First-principles data

orthorhombic BaPbHf₂O₆ (barium lead hafnium oxide) in No. 25 by PBEsol => mean electron effective mass 0.95 electron masses
cubic Ag₃SO₄F in No. 215 by TPSS => mean electron effective mass 0.44 electron masses
Ba3CaHf2S8 in P-3m1 by LDA => mean electron effective mass 0.42 electron masses
tetragonal Na₂InH₅ (sodium indium hydride) in No. 123 by r²SCAN => mean electron effective mass 0.39 electron masses
tetragonal ordered Mg₀.₅Cd₀.₅SiAs₂ in No. 82 by PBEsol+D3 => mean electron effective mass 0.15 electron masses
trigonal Cd₂Zn₄S₅Te in No. 143, under biaxial strain of -1.5% in the (0001) plane by PBEsol => mean electron effective mass 0.14 electron masses
triclinic BaSc₂Te₄O₁₂ in No. 2 by mBEEF => mean electron effective mass 1.55 electron masses
Pb5S2SeTe2 in I4mm, +3% biaxial strain in the (110) plane, other dimensions held by AK13 => mean electron effective mass 0.50 electron masses
wurtzite ZnTe, uniaxial strain ε = -2% along [112̄0] by AM05 => mean electron effective mass 0.09 electron masses [experiment: unstrained ZnTe (F-43m): electron mass = 0.13 m_e]
hexagonal CsPbGeO₃F in No. 187 by PBEsol (remark: doubtful) => mean electron effective mass 0.70 electron masses
trigonal ordered Al₀.₅In₀.₅SiS₃ in No. 149 by HSE03 => mean electron effective mass 0.26 electron masses
orthorhombic GaSCl in No. 38, (001) in-plane biaxial strain of +1.5%, no out-of-plane cell relaxation by rev-vdW-DF2 => mean electron effective mass 0.31 electron masses